Simulation summary

Q: What does DFT-LDA give for NbRuSb half-Heusler?
A: The lowest optical phonon at the zone centre (negative if imaginary) is 193.4 cm⁻¹.

Task: estimate the PBE0@PBE result for trigonal InGaAl4N6 [P3m1] (at 5 gigapascals).
Answer: theoretical band gap 3.36 eV

Q: What does DFT-LDA give for TaNbSi<sub>2</sub>C<sub>4</sub> [No. 156] (P3m1 atomic arrangement with 10% mixed pairs) (remark: doubtful: it includes the strain energy of another functional's geometry)?
A: The energy relative to the P3m1 order with 40% unlike pairs is -90.17 meV/atom.

Task: estimate the DFT (PBE) result for InAlO<sub>3</sub> [No. 194].
Answer: theoretical smallest direct gap 2.454 eV

As measured, LiH (Fm-3m) has a Poisson's ratio of 0.089 (powder, ultrasonic pulse-echo), a longitudinal speed of sound of 10.67 km/s (polycrystal, 298 K, 6Li isotope, ultrasound), a transverse speed of sound of 6.83 km/s (polycrystal, 298 K, 7Li isotope, Voigt average of single-crystal constants, ultrasound) and a Debye temperature of 1083 K (300 K, from elastic constants, from ultrasonic elastic constants).
Task: estimate the DFT (PBEsol) result for LiH [Fm-3m].
Answer: Poisson's ratio (Hill average) 0.068, longitudinal speed of sound in a polycrystal 10.82 km/s, transverse speed of sound in a polycrystal 7.367 km/s and elastic Debye temperature 1204 K

In the lab, WS2 (R3m) at ambient pressure shows a volume of 17.74 Å³/atom (diffraction).
Task: estimate the GFN1-xTB (tight binding) result for 3R-tungsten disulfide [No. 160] (under 1.5 GPa).
Answer: volume 16.5 Å³/atom

Q: What does SCAN give for L12 Pt3Ge [Pm-3m]?
A: The volume is 14.7 Å³/atom.

As measured, Ru (hexagonal close packed, P63/mmc) has a density of 12.2 g/cm³.
Q: What does DFT (PBEsol) give for Ru (ruthenium) [No. 225]?
A: The lattice constant a is 3.769 Å, the density is 12.54 g/cm³ and the mean distance to the nearest neighbour is 2.665 Å.

Task: estimate the DFT (r2SCAN) result for WTaSe<sub>2</sub>Te<sub>2</sub> [No. 156] (remark: doubtful).
Answer: density of states within about 0.4 eV of the Fermi level 0.423 states/eV per atom

Q: What does DFT (PBEsol) give for ordered Mg<sub>0.5</sub>Cd<sub>0.5</sub>Te [No. 122]?
A: The lattice constant a is 6.461 Å, the lattice constant c is 12.96 Å, the density is 4.811 g/cm³ and the mean distance to the nearest neighbour is 2.793 Å.

Q: What does GFN1-xTB (tight binding) give for ordered Ga<sub>0.75</sub>Al<sub>0.25</sub>As [No. 38] (+6.75% [100]/[010] shear strain)?
A: The lowest optical phonon at the zone centre (negative if imaginary) is 39.96 cm⁻¹.

Task: estimate the DFT (PBEsol) result for Cd<sub>3</sub>SeTe<sub>2</sub> [No. 164].
Answer: lattice constant a 4.138 Å, lattice constant c 10.31 Å, density 7.296 g/cm³, mean distance to the nearest neighbour 2.917 Å, shortest distance from Te to its first shell of neighbours 2.980 Å and longest distance from Te to its first shell of neighbours 2.998 Å

In experiments on K0.5Bi0.5TiO3 (alloy, P4mm), the optical gap is 3.01 eV (ceramic, direct, (αhν)^2 plot, UV-visible Tauc plot).
Q: What does DFT (PBE) give for KBiTi2O6 [P4/mmm]?
A: The theoretical band gap is 1.81 eV.

Q: What does MACE-MPA-0 (machine-learned potential) give for W<sub>3</sub>CrO<sub>12</sub> [No. 47]?
A: The lowest optical phonon at the zone centre (negative if imaginary) is -464.6 cm⁻¹.

Task: estimate the DFT (PBE) result for Mg3Cd3Zn2S8 [C2/m] (at 6 GPa).
Answer: volume 17.4 Å³/atom

Experiment gives SrZrO3 (Pnma) a Poisson's ratio of 0.25.
Task: estimate the DFT (PBE) result for cubic perovskite SZO.
Answer: Poisson's ratio (Hill average) 0.251, longitudinal speed of sound in a polycrystal 7.305 km/s, transverse speed of sound in a polycrystal 4.214 km/s and elastic Debye temperature 568.7 K

Q: What does DFT (PBE) give for ordered HgS<sub>0.5</sub>Se<sub>0.5</sub> [No. 156] (+3% (0001) biaxial strain)?
A: The energy relative to the unstrained cell is 12.07 meV/atom and the mean in-plane stress, positive in tension is 2.126 GPa.

Task: estimate the DFT (PBEsol) result for Sn<sub>2</sub>GeC [No. 25].
Answer: density 6.344 g/cm³, mean distance to the nearest neighbour 2.233 Å, lattice constant a 3.297 Å, lattice constant b 4.280 Å, lattice constant c 5.974 Å and mean distance from the C site to its 4 nearest neighbours 2.148 Å

Q: What does MACE-MPA-0+D3(BJ) (machine-learned potential) give for ordered Mg<sub>0.75</sub>Zn<sub>0.25</sub>O [No. 160]?
A: The volume is 9.6 Å³/atom.

Task: estimate the DFT (PBE) result for Zr<sub>2</sub>As<sub>3</sub>PS<sub>12</sub> [No. 6].
Answer: volume 28.2 Å³/atom

Q: What does DFT (PBE) give for LuSc2N3 [Immm] (+1.6% uniaxial strain along [001])?
A: The energy relative to the unstrained cell is 3.278 meV/atom and the uniaxial stress, positive in tension is 5.477 GPa.

Experimentally, MoP (WC-type hexagonal, P-6m2) has a bulk modulus of 213 GPa (powder, 300 K, high-pressure synchrotron XRD).
Task: estimate the DFT-LDA result for MoP (molybdenum phosphide) [No. 109].
Answer: bulk modulus 247 GPa

Task: estimate the MACE-MPA-0 (machine-learned potential) result for GaSb (gallium antimonide) (+3% (001) biaxial strain).
Answer: volume 30.6 Å³/atom

Task: estimate the PET-MAD-S 1.6 (machine-learned potential) result for Mg2AgCd [Fm-3m].
Answer: volume 19.1 Å³/atom

Task: estimate the DFT-LDA result for AlBP2 [P3m1].
Answer: density of states within about 0.2 eV of the Fermi level 0.290 states/eV per atom

As measured, NbRh (P4/mmm) has a volume of 15.38 Å³/atom (diffraction).
Task: estimate the DFT (PBEsol) result for NbRh [No. 123].
Answer: volume 15.3 Å³/atom

Q: What does DFT (PBEsol) give for ordered PdGe<sub>0.5</sub>Si<sub>0.5</sub> [No. 4] (+1.2% (001) biaxial strain)?
A: The theoretical band gap is 0.00 eV.

Q: What does DFT-LDA give for In<sub>3</sub>Ga<sub>4</sub>As<sub>3</sub>Sb<sub>4</sub> [No. 160] (ε_[0001] = -1.5%, uniaxial)?
A: The theoretical band gap is 0.00 eV.

Q: What does DFT-LDA give for Cr<sub>4</sub>OS<sub>3</sub>Cl<sub>4</sub> [No. 25] (same cell size and shape as Cr<sub>4</sub>OS<sub>3</sub>Br<sub>4</sub>)?
A: The largest spin moment on one atom is 3.278 μB.

Task: estimate the DFT (r2SCAN) result for HfRhGe [No. 189] ((0001) in-plane biaxial strain of +2%, no out-of-plane cell relaxation).
Answer: mean distance to the nearest neighbour 2.641 Å, shortest distance from Hf to its first shell of neighbours 2.797 Å and longest distance from Hf to its first shell of neighbours 3.462 Å

In experiments on LaFeO3 (orthorhombic perovskite, Pnma) at ambient pressure, the ordered moment is 4.6 μB (for Fe).
Q: What does DFT (PBEsol) give for rhombohedral LaFeO3 [R-3c] (at 2 GPa)?
A: The hole mass (harmonic mean over directions) is 0.504 m_e and the largest spin moment on one atom is 3.638 μB.

Task: estimate the DFT (PBE) result for TaWCo<sub>6</sub> [No. 123] (ε_[110] = -2.4%, uniaxial).
Answer: volume 11.7 Å³/atom